DFT results

[SCAN0] rhombohedral LaGaO3 [R-3c], at 3 GPa: calculated band-gap energy = 6.87 eV [lab value: LaGaO3 (Pnma) at ambient pressure: band gap 4.4 eV]
[r2SCAN0] Ba3In2As2P2 [Cm]: calculated band-gap energy = 1.62 eV